Crystal & Space group & System & Theory & Remark & Result & measured \\
\hline
C4H5BrN2O & P-1 & -3% (001) biaxial strain & HSE06+BSE & - & binding energy of the lowest direct exciton 1.534 eV; energy of the lowest bright exciton 3.883 eV; refractive index at 589 nm with excitons 1.834 & - \\
rock-salt lithium hydride & - & - & GGA-PBEsol & - & volume 7.8 Å³/atom & volume 8.16 Å³/atom (diffraction) \\
Ni2Ge & P-62m & -1% biaxial strain in the (0001) plane & PET-OMat-S (machine-learned potential) & - & energy relative to the unstrained cell 1.011 meV/atom; mean in-plane stress, positive in tension -1.297 GPa & - \\
BaTi2HfO6 & P4/mmm & - & SevenNet-0 (machine-learned potential) & - & energy of formation -2.77 eV/atom & - \\
MgZnSSe & Pm & -1.6% (001) biaxial strain & GGA-PBEsol & - & calculated band gap 1.89 eV & - \\
Sr4CrFeO6 & C2/m & uniaxial strain ε = +1.6% along [001] & vdW-DF2 & - & net moment 0.17 μB/atom & - \\
Nb4VCo5 & P4/mmm & - & GAM & - & calculated band gap 0.00 eV & - \\
Ti5Mo4 & P-3m1 & +1.2% biaxial strain in the (10-10) plane & EAM (force field) & - & energy relative to the unstrained cell 4.168 meV/atom; mean in-plane stress, positive in tension 3.318 GPa & - \\
Hf5C4O & R-3m & - & r2SCAN+D3(BJ)-ATM & - & energy of formation -1.48 eV/atom & - \\
MnCo2Ni & P4/mmm & - & GGA-PBEsol & not the ground state; doubtful & energy of formation 0.03 eV/atom & - \\
Cs2Cu2ZrTe4 & P2 & C222 order with 100% unlike pairs & revPBE0 & - & calculated band gap 2.70 eV & - \\
PbBeZn2Te4 & P3m1 & - & HLE17 & - & mean electron mass 0.95 m_e & - \\
TaRu8 & I4/mmm & uniaxial strain ε = +0.5% along [001] & GGA-PBEsol & - & density of states within about 0.2 eV of the Fermi level 1.114 states/eV per atom; energy relative to the unstrained cell 0.331 meV/atom; uniaxial stress, positive in tension 1.598 GPa & - \\
FeRh2Al & P4/mmm & - & PET-OMat-S (machine-learned potential) & - & bulk modulus 185 GPa & - \\
Ag4Ga4SeSTe6 & Pm & - & GGA-PBEsol & - & energy of formation -0.16 eV/atom & - \\
Zr3PbC & Cmcm & +1.6% biaxial strain in the (010) plane, other dimensions held & r²SCAN & - & density of states within about 0.2 eV of the Fermi level 0.484 states/eV per atom; energy relative to the unstrained cell 9.477 meV/atom; mean in-plane stress, positive in tension 4.751 GPa & - \\
Sc3Ga & I4/mmm & - & r²SCAN & - & density of states within about 0.2 eV of the Fermi level 0.774 states/eV per atom; mean Fermi velocity 1.904 10⁵ m/s; energy relative to the P63/mmc structure 46.49 meV/atom & - \\
Mo2Re2S5Te3 & P3m1 & - & HSE06+D3(BJ) & - & calculated band gap 0.00 eV & - \\
NaBrF & I4/mmm & - & HSE & - & mean electron mass 0.80 m_e & - \\
BaGa2PbO6 & R-3 & - & HSE & - & energy of formation -1.84 eV/atom & - \\
half-Heusler TiPtGe & F-43m & uniaxial strain ε = +0.75% along [110] & PET-MAD-S 1.6 (machine-learned potential) & - & volume 17.6 Å³/atom & - \\
BaTiSe3 (barium titanium selenide) & P4mm & - & PBEsol+DMFT & - & calculated band gap 0.00 eV & BaTiSe3 (P31c): band gap 0.2 eV (lowest absorption edge in polarised infrared transmission) \\
W2MoSi5C8 & R3m & - & PET-OMAD-S (machine-learned potential) & - & shear modulus (Hill average) 90.82 GPa; Young's modulus (Hill average) 239.4 GPa; elastic constant C11 355.8 GPa; elastic constant C12 135.9 GPa; elastic constant C13 136.9 GPa; elastic constant C33 455.5 GPa & - \\
Co6NiTa2V2 & P3m1 & - & r²SCAN & - & density 10.80 g/cm³; mean distance to the nearest neighbour 2.366 Å; lattice constant a 3.976 Å; lattice constant c 9.840 Å; mean distance from the V site to its first shell of neighbours 2.488 Å & - \\